crystal & symmetry & case & method & remark & calculated lowest direct bandgap [eV] & measured \\
\hline
B4N3P & Pmm2, orthorhombic & uniaxial strain ε = +1.2% along [010] & DFT (PBEsol) & doubtful: the gap is so narrow that the bands may be crossed or inverted & 0.113 & - \\
CaSrO4 & I422, tetragonal & - & DFT (PBEsol) & - & 3.055 & - \\
W3MoS2Se6 & Pm, monoclinic & uniaxial strain ε = +4.5% along [010] & HSE06@PBE & - & 1.655 & - \\
α-CdSO4 & Pmn21 & +3% biaxial strain in the (100) plane & HSE06@PBE & - & 4.960 & - \\
Hf2ZrSnS8 & I-42m, tetragonal & - & HSE06@PBE & - & 2.348 & - \\
Si5GeN8 & Pm, monoclinic & under biaxial strain of +1.5% in the (001) plane, other dimensions fixed & HSE06@PBE & - & 5.346 & - \\
ferroelectric LiNbO3 & - & - & HSE06@PBE & - & 5.499 & smallest direct gap 4.12 eV (optical absorption) \\
ScSbS3 & - & sheet & hybrid DFT (HSE06) & - & 2.164 & - \\
zinc-blende InP & F-43m, cubic & under biaxial strain of +2.4% in the (001) plane, other dimensions fixed & DFT (r2SCAN) & - & 0.741 & InP (F-43m): band gap 1.3 eV (p-type) \\
CdZn4Se5 & I-4m2, tetragonal & - & DFT (PBE) & - & 0.926 & Cd0.2Zn0.8Se (alloy, zincblende, F-43m): band gap 2.37 eV (film, 300 K, spectroscopic ellipsometry) \\
alpha-quartz SiO2 & P3221 & -2% biaxial strain in the (0001) plane & HSE06@PBE & - & 8.054 & unstrained SiO2 (P42/mnm): optical gap 8.75 eV (single crystal, 290 K, optical absorption threshold) \\
Sc7InN8 & C2/m, monoclinic & - & r2SCAN0 & - & 3.088 & - \\
TiSi3C4 & P3m1, trigonal & - & BLYP & - & 1.136 & - \\
WMoSe2Te2 & P-6m2, hexagonal & - & rev-vdW-DF2 & - & 0.452 & - \\
macedonite (PbTiO3) & - & +2.4% equibiaxial strain in (001) & GW (G0W0 from PBE) & - & 3.460 & - \\
Ba2LuSbO6 & Fm-3m & - & DFT (PBE) & - & 3.268 & - \\
t-Te & - & - & HSE06+D3(BJ) & - & 0.643 & band gap 0.33 eV (0 K) \\
CdZnAl4O8 & F-43m, cubic & uniaxial strain ε = +1.5% along [110] & DFT (PBE) & - & 3.029 & - \\
SrI2 & Fm-3m & +1.5% biaxial strain in the (001) plane & HSE06@PBE & - & 3.986 & - \\
TiO2 & P6_422, hexagonal & -2% equibiaxial strain in (0001) & DFT (LDA) & - & 3.549 & unstrained TiO2 (anatase, I41/amd): smallest direct gap 3.5 eV \\
Na3LiS4 & P3m1, trigonal & +2% equibiaxial strain in (0001) & r2SCAN0 & - & 3.419 & - \\
Pb4SnSe5 & I4/mmm, tetragonal & +2.4% equibiaxial strain in (001) & hybrid DFT (HSE06) & - & 0.458 & - \\
scheelite SrWO4 & I4_1/a, tetragonal & under an applied pressure of 4 GPa & hybrid DFT (HSE06) & - & 5.846 & - \\
SbAsSeTe2 & - & ultrathin sheet, lattice parameters set to SbScSeTe2 values & DFT (PBE) & - & 0.888 & - \\
MgZn2O3 & P3m1 & - & DFT (PBEsol) & - & 1.140 & MgZn2O3 (alloy, P63mc): band gap 3.99 eV (film, optical transmission) \\
HfZr3O8 & Cmmm & - & DFT (PBEsol) & - & 3.671 & - \\
GeS2 & I-42d, tetragonal & uniaxial strain ε = +3% along [110] & HSE06@PBE & - & 3.601 & - \\
6H-CdI2 & P-3m1, trigonal & +3% equibiaxial strain in (0001) & HSE06@PBE & - & 3.026 & CdI2 (P63mc): smallest direct gap 3.8 eV (at an unstated temperature, by optical reflectivity, on a single crystal) \\
Na3PS4 & P-42_1c, tetragonal & - & HSE06@PBE & - & 3.209 & band gap 4.05 eV (powder, UV-vis diffuse reflectance) \\
LaY4N5 & R-3m, rhombohedral & - & DFT (r2SCAN) & - & 0.780 & - \\
Sc2InAlN4 & I-4m2, tetragonal & - & PBE0 & - & 3.520 & - \\
Hf2ZrSe6 & P-3m1, trigonal & -1.2% equibiaxial strain in (0001) & PBE0 & - & 2.438 & - \\